Calculated properties

crystal & symmetry & case & experiment & method & formation enthalpy [eV/atom] \\
\hline
V2P5O16 & P2/c & - & - & r2SCAN & -2.42 \\
InCuLa & #189 & - & - & r2SCAN & -0.46 \\
BeY$_4$Br$_5$ & #12 & - & - & r2SCAN & -1.49 \\
Zr10Al6O & P-31m & - & - & r2SCAN & -0.73 \\
α-cadmium(II) sulfate & #31 & - & formation enthalpy = -926.17 kJ/mol (298 K) & r2SCAN & -1.53 \\
Tl2Se & P-3m1 & - & Tl2Se (phase not stated): formation enthalpy = -94.1 kJ/mol (298.15 K) & rev-vdW-DF2 & -0.34 \\
AgGe7Te16 & I-4 & - & - & r2SCAN+rVV10 & 0.03 \\
Au$_{31}$LiS$_{16}$ & #166 & NM calculation & - & B3LYP & -0.32 \\
Al$_2$MgB$_{28}$ & #1 & - & - & HSE06 & -0.11 \\
ZrSrGe$_2$O$_7$ & #5 & - & - & HSE06 & -2.54 \\
Rh$_7$B$_3$ & #186 & - & - & r2SCAN & -0.27 \\
CuIn2Se3Br & P1 & - & - & r2SCAN & -0.63 \\
Ir$_8$As$_{23}$Se & #6 & - & - & r2SCAN & -0.47 \\
Lu4Al2O9 & P21/c & - & - & HSE06 & -3.49 \\
Fe5Zn3 & R-3m & - & - & r2SCAN & 0.04 \\
Hg$_3$Ca$_5$ & #140 & - & formation enthalpy = -360 kJ/mol (298 K, Knudsen effusion mass spectrometry) & r2SCAN+rVV10 & -0.48 \\
SrLa2Ta2N6 & I4/mmm & - & - & HSEsol & -1.46 \\
Hg2Au3In3Te8 & P-4 & - & - & r2SCAN+rVV10 & -0.22 \\
Zn$_{11}$Gd$_3$ & #71 & - & - & r2SCAN & -0.36 \\
BaIr2O6 & P-31m & - & - & r2SCAN & -1.41 \\
Mn$_4$Li$_2$N$_3$ & #14 & - & - & r2SCAN & -0.52 \\
barium aluminum oxide (BaAl$_2$O$_4$) & #62 & - & BaAl2O4 (P63): formation enthalpy = -2324 kJ/mol (298 K, Kubaschewski's thermochemical tables) & r2SCAN & -3.01 \\
InAsTe$_3$ & #12 & - & - & r2SCAN & -0.20 \\
Ti$_3$Fe$_7$O$_{15}$ & #148 & - & - & r2SCAN & -2.20 \\
CuIrHo & #74 & - & - & r2SCAN & -0.67 \\
Ag$_2$SbTe$_3$ & #71 & - & - & r2SCAN+rVV10 & -0.07 \\
scheelite-type barium molybdate(VI) & #88 & - & formation enthalpy = -1550 kJ/mol (scheelite, tetragonal, powder, 298.15 K, solution calorimetry) & r2SCANh & -2.74 \\
Ga$_2$ZnGeN$_4$ & #121 & - & - & HSE06+D3 & -0.49 \\
SnHf$_{24}$Ge$_7$O$_{64}$ & #111 & - & - & r2SCAN & -3.29 \\
hafnium diarsenide (HfAs$_2$) & #62 & - & - & r2SCAN & -0.84 \\
MgAs$_2$O$_6$ & #162 & NM calculation & - & r2SCAN+U & -1.87 \\
Hf7RuO16 & P1 & - & - & r2SCAN & -3.40 \\